{"formula": "NaZn3Al", "sg": "No. 191", "xc": "PET-MAD-S 1.6 (machine-learned potential)", "remark": "without LO-TO splitting", "highest zone-center phonon frequency [cm-1]": 320}
{"formula": "Zn2SeTe", "sg": "No. 156", "xc": "Stillinger-Weber (force field)", "remark": "without LO-TO splitting", "highest zone-center phonon frequency [cm-1]": 314}
{"formula": "AgLiCl2", "sg": "No. 166", "case": "under uniaxial strain of +1% in the [0001] direction, other dimensions fixed", "xc": "MACE-MPA-0+D3(BJ) (machine-learned potential)", "remark": "without LO-TO splitting", "highest zone-center phonon frequency [cm-1]": 287}
{"formula": "MgHgS2", "sg": "No. 160", "case": "at the lattice parameters of MgCdS2", "xc": "GGA-PBE", "remark": "without LO-TO splitting", "highest zone-center phonon frequency [cm-1]": 328}
{"formula": "MgGeN2", "sg": "No. 166", "xc": "PET-MAD-S 1.6 (machine-learned potential)", "remark": "without LO-TO splitting", "highest zone-center phonon frequency [cm-1]": 734}
{"formula": "plattnerite (PbO2)", "xc": "r²SCAN", "remark": "without LO-TO splitting", "highest zone-center phonon frequency [cm-1]": 637, "observed": "highest zone-centre phonon 653 cm⁻¹ (Raman)"}
{"formula": "SnSc2Te4", "sg": "No. 119", "xc": "PET-OMAD-S (machine-learned potential)", "remark": "without LO-TO splitting", "highest zone-center phonon frequency [cm-1]": 219}
{"formula": "ZrTi2", "sg": "No. 191", "case": "+1.5% equibiaxial strain in (0001), other strain components zero", "xc": "GGA-PBEsol", "remark": "without LO-TO splitting", "highest zone-center phonon frequency [cm-1]": 186}
{"formula": "Sr2HfSnO6", "sg": "Fm-3m", "case": "at 4 GPa", "xc": "GGA-PBE", "remark": "without LO-TO splitting", "highest zone-center phonon frequency [cm-1]": 840}
{"formula": "CuO", "sg": "No. 225", "xc": "GGA-PBEsol", "remark": "without LO-TO splitting", "highest zone-center phonon frequency [cm-1]": 378, "observed": "CuO (monoclinic tenorite, C2/c): highest zone-centre phonon 633.5 cm⁻¹ (powder, in situ Raman)"}
{"formula": "hexagonal-diamond Ge", "sg": "P63/mmc", "case": "+4.5% shear strain between [1-100] and [0001]", "xc": "Tersoff (force field)", "remark": "without LO-TO splitting", "highest zone-center phonon frequency [cm-1]": 339, "observed": "unstrained Ge (4-layer polytype, P63/mmc): highest zone-centre phonon 299 cm⁻¹ (powder, Raman)"}
{"formula": "CoNiSi4", "sg": "No. 123", "case": "at 3 GPa", "xc": "CHGNet 0.3.0 (machine-learned potential)", "remark": "without LO-TO splitting", "highest zone-center phonon frequency [cm-1]": 250}